Within HSE06@PBE, a 2D form of GaInSe2 in R3m (4L) (remark: doubtful) is found to have an electron affinity of 4.7 eV.
A 2D form of GeBiSbTe4 in R3m (2L) was studied in optB88-vdW (remark: doubtful), where its electron affinity equals 4.4 eV.
A (11-20) slab of GaInS3 in R3c (9.5 Å thick film) was studied in r2SCAN meta-GGA, where its electron affinity equals 5.3 eV.
A (11-20) slab of delafossite copper indium oxide in R-3m (5.0 Å thick film) was studied in r2SCAN meta-GGA, where its ionization potential equals 4.6 eV.
Within DFT-LDA, the (11-20) surface of InGaAlP3 in P3m1 (4.0 Å film) (remark: doubtful: it includes the strain energy of another functional's geometry) is found to have a surface energy of 0.7 J/m².
α-GeSe in Pnma was studied in DFT-LDA, where its volume equals 22 Å³ per atom. As measured, it has a volume of 22.57 Å³/atom (diffraction).
Within DFT (PBEsol), a (11-20) slab of GaInNSb in P3m1 (7.8 Å thick film) is found to have a mean distance to the nearest neighbour of 2.132 Å, a distance between the film's outermost nuclei of 7.336 Å and a shortest distance between two atoms of 1.848 Å.
Within DFT-LDA, YInSi2O7 in C2 is found to have an energy of formation of -3.1 eV per atom.
Within DFT (PBEsol), Li2GeTeO6 in R3 is found to have a highest zone-centre vibration of the computed cell of 675.5 cm⁻¹.
tetragonal chromium monoboride in I4_1/amd was studied in r2SCAN meta-GGA, where its lattice constant a equals 2.903 Å, its lattice constant c equals 15.60 Å, its density equals 6.346 g/cm³, its mean distance to the nearest neighbour equals 1.959 Å and its shortest distance between two atoms equals 1.772 Å. In the lab, it shows a = 2.94, c = 15.72 Å (MoB type (low-temperature modification)) and a density of 6200 kg/m³ (tetragonal).
Within DFT (PBE), sodium metasilicate in Cmc2_1 is found to have a calculated widest gap near the Fermi level of 4.045 eV and a calculated gap between filled and empty levels of 4.045 eV.
Within PBE+D3(BJ), Se at the Cl position in Ti2N2ClBr in R3m (site fraction 1/4) is found to have a substitution energy of 2.5 eV.